Computed values

* Au(111) (Fm-3m) on top of SrMg2N2(0001) (P-3m1): r2SCAN+rVV10 (remark: this method failed a lab check: work of separation) separation work 1.46 J/m^2
* columbite-type SnO2: DFT (r2SCAN) bulk modulus B 200 GPa [observed: bulk modulus = 208 GPa (powder, X-ray diffraction in a diamond anvil cell)]
* In0.5625Al0.125Ga0.3125As–InxAl1−xP (x = 0.625) heterointerface grown on InP(001): HSE06 + spin-orbit coupling conduction band offset (In0.625Al0.375P relative to In0.5625Al0.125Ga0.3125As) 0.731 eV, valence band offset (In0.5625Al0.125Ga0.3125As relative to In0.625Al0.375P) 0.435 eV, calculated E_g(In0.5625Al0.125Ga0.3125As) 0.771 eV, calculated E_g(In0.625Al0.375P) 1.94 eV
* AlN(11-20) (P6_3mc) on top of Al2O3(01-12) (R-3c), fit 2: r2SCAN+rVV10 separation work 3.71 J/m^2, shortest interatomic distance across the interface 1.80 Å, dipole-induced potential shift at the interface -0.197 eV
* LaB6(111) (Pm-3m) on top of MgBr2(0001) (P-3m1): r2SCAN+rVV10 shortest interatomic distance across the interface 3.27 Å, dipole-induced potential shift at the interface 0.340 eV
* MnAl(201) (P4/mmm) on top of Bi2Te2Se(0001) (R-3m): r2SCAN+rVV10 shortest interatomic distance across the interface 2.58 Å, dipole-induced potential shift at the interface -0.592 eV
* Ta5B6 (1 3 1) (Cmmm): DFT (r2SCAN) surface energy per unit area 2.94 J/m^2
* monolayer antimonene on TaS2: r2SCAN+rVV10 with HSE06 band edges (remark: this method failed a lab check: a barrier's change between two contacts, against spectra) φ_Bn 1.64 eV, φ_Bp -0.175 eV
* La2O2Br (I4/mmm): r2SCAN+rVV10 density 5.99 g cm⁻³, E_hull (compound itself excluded from the hull) 68 meV atom⁻¹, cohesive energy per atom 6.31 eV atom⁻¹
* YSi2(10-11) (P6/mmm) on top of InGaN2(100) (Pmc2_1) [wurtzite (11-20)], fit 2: r2SCAN+rVV10 (remark: this method failed a lab check: work of separation) separation work 1.91 J/m^2
* P63mc MgTe(10-10) on Immm Sr2PdO3(101): r2SCAN+rVV10 with HSE06 band edges valence band offset (MgTe relative to Sr2PdO3) 0.720 eV, conduction band offset (MgTe relative to Sr2PdO3) 1.80 eV
* Cu(100) (Fm-3m) contact on YAlO3(100) (Pnma): r2SCAN+rVV10 with HSE06 band edges (remark: this method failed a lab check: a barrier's change between two metals on one substrate) φ_Bn 2.99 eV, φ_Bp 4.37 eV
* Fm-3m Co2FeAl(100) on Fd-3m C(100): r2SCAN+rVV10 with HSE06 band edges (remark: this method failed a lab check: a barrier's change between two metals on one substrate) φ_Bn 4.17 eV, φ_Bp 1.13 eV
* Cu2GeTe3(010) (Imm2) contact on AlSb(110) (F-43m): r2SCAN+rVV10 with HSE06 band edges (remark: this method failed a lab check: a barrier's change between two metals on one substrate) φ_Bn 1.47 eV, φ_Bp 0.0835 eV
* Ti3N2 (Immm): r2SCAN+rVV10 average volume per atom 11.3 Å3/atom
* Immm V3B4(001) on Fm-3m MgO(100), fit 2: r2SCAN+rVV10 (remark: this method failed a lab check: work of separation) separation work 0.869 J/m^2
* F-43m ZnTe(100) on R-3m CuCrO2(1-102): r2SCAN+rVV10 separation work 0.814 J/m^2, shortest interatomic distance across the interface 2.00 Å, dipole-induced potential shift at the interface 0.549 eV
* YPaC2 (I41/amd): DFT (r2SCAN) net magnetization 0.00 μ_B/atom
* film of SiGe(110) (F-43m) on Zn3P2(100) (P4_2/nmc): r2SCAN+rVV10 with HSE06 band edges valence band offset (SiGe relative to Zn3P2) 0.341 eV, conduction band offset (SiGe relative to Zn3P2) 0.178 eV
* Ca3MgHf2Zr2O12 (P4_2/n): DFT (r2SCAN) density 5.79 g cm⁻³, E_hull (compound itself excluded from the hull) 46 meV atom⁻¹, cohesive energy per atom 6.85 eV atom⁻¹
* SiO2(101) (P4_12_12) on top of CdSe(10-10) (P6_3mc), fit 2: r2SCAN+rVV10 separation work 1.03 J/m^2, shortest interatomic distance across the interface 1.83 Å, dipole-induced potential shift at the interface 1.28 eV
* Nb5Se4(100) (I4/m) on top of AlGaN2(010) (Pmc2_1) [wurtzite (10-10)]: r2SCAN+rVV10 (remark: this method failed a lab check: work of separation) separation work 0.475 J/m^2
* Ru(0001) (P6_3/mmc) contact on InPO4(010) (Cmcm): r2SCAN+rVV10 with HSE06 band edges (remark: this method failed a lab check: a barrier's change between two metals on one substrate) φ_Bn 1.65 eV, φ_Bp 2.87 eV
* film of CuCl(110) (F-43m) on Ho2O3(110) (Ia-3): r2SCAN+rVV10 with HSE06 band edges (remark: 4f levels left out) valence band offset (CuCl relative to Ho2O3) 2.72 eV, conduction band offset (CuCl relative to Ho2O3) -0.458 eV
* W(110)/wurtzite-type BeO(10−10): r2SCAN+rVV10 (remark: this method failed a lab check: a work of adhesion's change between two substrates) ideal work of separation (W_sep) 1.14 J/m^2, W_ad (capped at 2γ_metal) 1.14 J/m^2, wetting angle 135 °
* Tl3Ga5O12 (Pc): r2SCAN+rVV10 net magnetization 0.00 μ_B/atom
* ZnO(10-10) (P6_3mc) on top of ZnPtF6(01-12) (R-3): r2SCAN+rVV10 separation work 0.726 J/m^2, shortest interatomic distance across the interface 1.99 Å, dipole-induced potential shift at the interface -1.98 eV
* ZnSe(110) (F-43m) on top of SrBr2(001) (P4/n): r2SCAN+rVV10 separation work 0.336 J/m^2, shortest interatomic distance across the interface 2.44 Å, dipole-induced potential shift at the interface 0.00146 eV
* YCuO3 (Pbcm): r2SCAN+U calculated E_g^dir 1.55 eV
* ZrSi2(010) (Cmcm) on top of ZnS(100) (F-43m), fit 2: r2SCAN+rVV10 shortest interatomic distance across the interface 2.71 Å, dipole-induced potential shift at the interface -0.140 eV
* Fm-3m KCl(100) on Pnnm In4Te3(010): r2SCAN+rVV10 separation work 0.141 J/m^2, shortest interatomic distance across the interface 3.47 Å, dipole-induced potential shift at the interface -0.707 eV
* P42/mnm RuO2(101) on P21/c SrNb2O6(101): r2SCAN+rVV10 shortest interatomic distance across the interface 1.95 Å, dipole-induced potential shift at the interface -0.0689 eV